DFT results

At the PW91 level, Pt2Ga3 (No. 164) (fixed Pt2Al3 cell) shows an average DOS within approximately ±0.2 eV of the Fermi level of 0.228 states/eV per atom.
At the DFT-PBE level, MoZrTiN3 (I4mm) (on the lattice of HfZrTiN3) shows an average DOS within approximately ±0.2 eV of the Fermi level of 0.499 states/eV per atom.
According to DFT-PBEsol, Ta2Si (ditantalum silicide) (No. 140) (at a pressure of 12 GPa) has an average DOS within approximately ±0.2 eV of the Fermi level of 0.529 states/eV per atom, an unscreened plasma energy averaged over polarisation directions of 3.496 eV, a ħω_p,ab of 3.184 eV, an intraband plasma frequency ωp (E ∥ c) of 4.047 eV, a ρ × λ (directional average) of 17.33 10⁻¹⁶ Ω m² and a ρλ perpendicular to the c-axis of 18.95 10⁻¹⁶ Ω m².
According to DFT-PBE, TiAgCuW (No. 99) has an average DOS within approximately ±0.2 eV of the Fermi level of 0.807 states/eV per atom, an average vF of 3.134 10⁵ m/s and a spin polarization ratio near the Fermi energy of -6.96 %.
According to DFT-PBEsol, L12 YIn3 ((001) biaxial strain, ε = +0.5%) has an average DOS within approximately ±0.2 eV of the Fermi level of 0.443 states/eV per atom, an average vF of 7.263 10⁵ m/s, an unscreened plasma energy averaged over polarisation directions of 6.403 eV, a ħω_p,ab of 6.318 eV, an intraband plasma frequency ωp (E ∥ c) of 6.570 eV and a ρ × λ (directional average) of 10.97 10⁻¹⁶ Ω m².
According to WC, Rh (elemental rhodium) (at a pressure of 10 GPa) has an average DOS within approximately ±0.2 eV of the Fermi level of 1.201 states/eV per atom and an average vF of 6.480 10⁵ m/s.
According to DFT (LDA), PtNiSi4 (R-3m) has an average DOS within approximately ±0.2 eV of the Fermi level of 0.327 states/eV per atom.
According to DFT-PBEsol, rock-salt lutetium monosulfide has an average DOS within approximately ±0.2 eV of the Fermi level of 0.404 states/eV per atom, an average vF of 9.639 10⁵ m/s, a VRH shear modulus G of 50.56 GPa, a Hill-averaged Young's modulus of 132.0 GPa, a C11 of 292.7 GPa and a C12 of 23.39 GPa.
According to DFT-PBE, CuAl (No. 221) (fixed NiAl cell) has an average DOS within approximately ±0.2 eV of the Fermi level of 0.282 states/eV per atom and an average vF of 8.646 10⁵ m/s.
According to AM05, α-titanium (No. 194) ((0001) biaxial strain, ε = -0.8%) has an average DOS within approximately ±0.2 eV of the Fermi level of 1.077 states/eV per atom, an average vF of 2.728 10⁵ m/s, an unscreened plasma energy averaged over polarisation directions of 3.901 eV, a ħω_p,ab of 3.826 eV, an intraband plasma frequency ωp (E ∥ c) of 4.049 eV and a ρ × λ (directional average) of 11.39 10⁻¹⁶ Ω m². Experiment gives unstrained Ti (P63/mmc) a plasma energy of 2.52 eV (Drude fit by eye to infrared optical constants).
At the WC level, TiZr2N3 (No. 164) shows an average DOS within approximately ±0.2 eV of the Fermi level of 0.334 states/eV per atom.
At the PBEsol+SOC level, LaRuSi3 (No. 107) shows an average DOS within approximately ±0.2 eV of the Fermi level of 0.367 states/eV per atom.
At the WC level, LuNi2Sn (No. 225) (fixed LiNi2Sn cell) shows an average DOS within approximately ±0.2 eV of the Fermi level of 0.568 states/eV per atom, an average vF of 3.884 10⁵ m/s and a maximum site-projected spin moment of 0.000 μ_B.
According to DFT (r2SCAN), In2NAs (P-4m2) has an average DOS within approximately ±0.2 eV of the Fermi level of 0.098 states/eV per atom.
According to WC, ThCr2Si2-type BaRu2As2 (I4/mmm) has an average DOS within approximately ±0.2 eV of the Fermi level of 0.365 states/eV per atom.
According to DFT-PBE, Sb3AlP4 (No. 115) (fixed In3AlP4 cell) has an average DOS within approximately ±0.2 eV of the Fermi level of 0.424 states/eV per atom.